First-principles data

At the PET-OMAD-S (machine-learned potential) level, NaRhS<sub>2</sub> (R3m) (remark: without LO-TO splitting) shows a maximum zone-center phonon frequency (no LO-TO splitting) of 349 cm^-1.
According to SevenNet-0 (machine-learned potential), Pb<sub>4</sub>V<sub>3</sub>O<sub>10</sub> (I4/mmm) (remark: without LO-TO splitting) has a maximum zone-center phonon frequency (no LO-TO splitting) of 645 cm^-1.
According to PET-OMat-S (machine-learned potential), CsRb2Au3Sb2 (R-3m) has a stiffness matrix element C44 of 7.38 GPa, a Poisson's ratio (Voigt–Reuss–Hill average) of 0.330, a longitudinal sound velocity v<sub>l</sub> (polycrystalline) of 1.865 km/s, a polycrystalline shear wave velocity of 0.940 km/s and a Debye temperature from elastic wave velocities of 94.58 K.
According to DFT (PBEsol), ScHfIrCo (F-43m) has a net magnetic moment μ of 0.20 μ_B/atom.
At the hybrid DFT (HSE06) level, SrZnBiF (P4/nmm) (+1.5% biaxial strain in the (001) plane) shows a theoretical energy gap of 0.35 eV.
According to r²SCAN+rVV10, NbMo<sub>2</sub>PtTe<sub>8</sub> (P2/m) has a DOS within ~0.4 eV of E<sub>F</sub> of 0.674 states/eV per atom.
According to r²SCAN+D3(BJ), ordered InTe<sub>0.5</sub>Se<sub>0.5</sub> (P6<sub>3</sub>mc) has a V/N of 32.8 Å^3/atom.
At the DFT (r2SCAN) level, CaPdGe (P2<sub>1</sub>/c) shows a K<sub>0</sub> of 64 GPa.
At the r²SCAN+rVV10 level, SrRu<sub>2</sub>Ga<sub>5</sub> (Immm) (shear strain of +3% between the [010] and [100] directions) shows a theoretical energy gap of 0.00 eV.
According to hybrid DFT (HSE06), CrRu<sub>2</sub>MgZn (Pmmn) (biaxially strained by +2.25% in the (100) plane, cell otherwise fixed) has a DOS within ~0.4 eV of E<sub>F</sub> of 0.306 states/eV per atom, an energy difference ΔE with respect to the unstrained lattice of 11.44 meV per atom and a mean in-plane stress (negative in compression) of 5.525 GPa.
At the GLLB-SC level, ordered Hf<sub>0.25</sub>Zr<sub>0.75</sub>O<sub>2</sub> (P1) shows a theoretical lowest direct band-gap energy E<sub>dir</sub> of 7.242 eV.
At the MACE-MPA-0 (machine-learned potential) level, Y2CoPd3 (R-3m) (remark: without LO-TO splitting) shows a maximum zone-center phonon frequency (no LO-TO splitting) of 227 cm^-1.
At the SevenNet-l3i5 (machine-learned potential) level, Y<sub>4</sub>CoPtPd (P2/m) shows a G<sub>VRH</sub> of 17.45 GPa, a VRH Young's modulus of 48.40 GPa, a Poisson's ratio (Voigt–Reuss–Hill average) of 0.387, a longitudinal sound velocity v<sub>l</sub> (polycrystalline) of 3.616 km/s, a polycrystalline shear wave velocity of 1.554 km/s and a Debye temperature from elastic wave velocities of 182.5 K.
At the DFT (r2SCAN) level, KCd4Bi3 (P4/mmm) shows a V/N of 32.5 Å^3/atom.
At the hybrid DFT (HSE06) level, Zr<sub>2</sub>N<sub>2</sub>Te (P-3m1) shows a theoretical energy gap of 0.00 eV.
According to r²SCANh, scandium(III) telluride (Fddd) has a theoretical energy gap of 0.78 eV.
At the rVV10 level, Al<sub>2</sub>Se<sub>5</sub> (C2/m) (at a pressure of 1.5 GPa) shows an effective mass of electrons of 0.22 m0.
At the rev-vdW-DF2 level, chromium sulfide bromide (Pmmn) shows a V/N of 22.1 Å^3/atom.
According to r²SCAN+D3(BJ), InSb<sub>3</sub>S<sub>2</sub>Te<sub>4</sub> (Pm) (under biaxial strain of +1% in the (001) plane) has an energy difference ΔE with respect to the unstrained lattice of 1.239 meV per atom and a mean in-plane stress (negative in compression) of 0.676 GPa.
At the DFT (PBEsol) level, MgV2O4 (I41/amd) (at 5 GPa) shows a V/N of 10.1 Å^3/atom. Experimentally, MgV2O4 (Fd-3m) at ambient pressure has a volume of 10.66 Å³/atom (diffraction).
At the DFT (LDA) level, Ir<sub>2</sub>PtAl<sub>3</sub> (P4/mmm) shows a DOS within ~0.2 eV of E<sub>F</sub> of 0.211 states/eV per atom, a G<sub>VRH</sub> of 101.9 GPa, a VRH Young's modulus of 267.6 GPa, a stiffness matrix element C11 of 428.5 GPa, a stiffness matrix element C12 of 117.1 GPa and a stiffness matrix element C13 of 197.7 GPa.
According to DFT (r2SCAN), ScPtCuIn (F-43m) has a V/N of 16.9 Å^3/atom.
According to DFT (r2SCAN), W<sub>6</sub>NiGa (Pm-3) has a power reflection coefficient at 589 nm of 58.73 %, a real part of the complex refractive index at 589 nm of 3.872 and a real part of the complex refractive index at 193 nm of 1.922.
At the DFT (PBEsol) level, Cr<sub>4</sub>Al (I4/m) shows a DOS within ~0.2 eV of E<sub>F</sub> of 0.636 states/eV per atom, a G<sub>VRH</sub> of 127.3 GPa, a VRH Young's modulus of 323.7 GPa, a stiffness matrix element C11 of 408.7 GPa, a stiffness matrix element C12 of 143.2 GPa and a stiffness matrix element C13 of 149.4 GPa.